First-principles data

MACE-MPA-0 (machine-learned potential) run on MnVRh2 in P4/mmm, 1 + 1 superlattice (remark: not the ground state) finished: Voigt–Reuss–Hill shear modulus = 61.54 GPa, Hill-averaged Young's modulus = 163.7 GPa, C11 = 259.6 GPa, C12 = 49.99 GPa, C13 = 158.1 GPa, C33 = 239.2 GPa
hybrid DFT (HSE06) run on trigonal Cs6TeSe5 in P31m finished: computed band gap = 1.87 eV
WC run on tetragonal BaSrHgSn in P4/mmm, 1 + 1 superlattice (remark: doubtful: it includes the strain energy of another functional's geometry) finished: ΔEf = -0.66 eV per atom
MACE-MPA-0 (machine-learned potential) run on hexagonal YBiIn2O6 in P-6m2, 2 + 2 superlattice finished: atomic volume = 15.1 A^3/atom
Stillinger-Weber (force field) run on tetragonal Zn4SSeTe2 in I-4 finished: atomic volume = 24.9 A^3/atom
MACE-MPA-0 (machine-learned potential) run on orthorhombic BaLiCuO2 in Imma, 1 + 1 superlattice finished: atomic volume = 16.4 A^3/atom
SevenNet-l3i5 (machine-learned potential) run on LaAgPb in P63mc finished: atomic volume = 28.0 A^3/atom
DFT (r2SCAN) run on PdSe2 in Pa-3 finished: atomic volume = 20.3 A^3/atom; vs lab value: PdSe2 (Pbca): volume 21.20 Å³/atom (diffraction)
r²SCAN+rVV10 run on 2H-WTe2 in P6_3/mmc finished: lattice parameter along the a axis = 3.545 angstrom, unit-cell edge length c = 14.24 angstrom, volumetric mass density = 9.408 g cm⁻³, average nearest-neighbor distance ⟨dNN⟩ = 2.726 angstrom, average bond length from W to its 6 closest atoms = 2.726 angstrom; vs lab value: WTe2 (Pmn21): density 9.4 g/cm³
MACE-MPA-0 (machine-learned potential) run on FePtCo2Mn8 in Pm finished: ΔEf = -0.02 eV per atom
HISS run on hcp Ag in P63/mmc finished: density of states within about 0.4 eV of the Fermi energy = 0.232 states/eV per atom, Voigt–Reuss–Hill shear modulus = 27.73 GPa, Hill-averaged Young's modulus = 75.34 GPa, C11 = 134.2 GPa, C12 = 80.61 GPa, C13 = 55.74 GPa; vs lab value: Ag (Fm-3m): shear modulus 30.3 GPa (293 K, isotropic aggregate); Ag (fcc, Fm-3m): Young's modulus 76 GPa (293 K)
TM run on RuSb in Pnma finished: density of states within about 0.4 eV of the Fermi energy = 0.855 states/eV per atom
hybrid DFT (HSE06) run on tetragonal SnSiO4 in I-4m2 finished: ΔEf = -2.00 eV per atom
DFT (PBEsol) run on orthorhombic Mg4La6GaSn in Cmmm, 2 + 2 superlattice finished: ΔEf = -0.30 eV per atom
DFT-LDA run on orthorhombic Ca4Pt4ZnCd in Pmmm, 1 + 1 superlattice (remark: doubtful: it includes the strain energy of another functional's geometry) finished: ΔEf = -0.84 eV per atom
DFT (PBEsol) run on tetragonal Ti4CdAu in P4/mmm, 1 + 1 superlattice finished: atomic volume = 17.1 A^3/atom
DFT (r2SCAN) run on hexagonal TaMoC2 in P-6m2, 1 + 1 superlattice finished: atomic volume = 10.9 A^3/atom
DFT (r2SCAN) run on hexagonal NaYbSe2 in P6_3/mmc finished: directionally averaged hole effective mass (harmonic mean) = 0.460 mₑ
GW (G0W0@PBEsol) run on cubic Mg3ZnSe4 in P-43m finished: computed band gap = 3.45 eV
PBEsol+DMFT run on orthorhombic Zr4RhAg in Cmmm finished: largest long-lived d-shell local moment in the paramagnetic state = 0.066 μB, largest instantaneous d-shell moment m_inst = 1.221 μB, quasiparticle mass enhancement factor m*/mb = 1.023
DFT (r2SCAN) run on orthorhombic Mn4BC in Pbcm, 2 + 2 superlattice (remark: doubtful: it includes the strain energy of another functional's geometry) finished: ΔEf = 0.17 eV per atom
DFT-LDA run on orthorhombic CdZn2SeTe2 in C222 finished: density of states within about 0.4 eV of the Fermi energy = 0.059 states/eV per atom
DFT (PBEsol) run on hexagonal NaBC in P6_3/mmc finished: computed band gap = 0.81 eV
vdW-DF3-opt2 run on Zr2CN in P4/mmm, 1 + 1 superlattice finished: density of states within about 0.4 eV of the Fermi energy = 0.259 states/eV per atom, Voigt–Reuss–Hill shear modulus = 178.7 GPa, Hill-averaged Young's modulus = 431.7 GPa, Voigt-Reuss-Hill Poisson ratio ν_VRH = 0.208, vL (polycrystal) = 8.342 km/s, S-wave velocity of the polycrystalline material = 5.066 km/s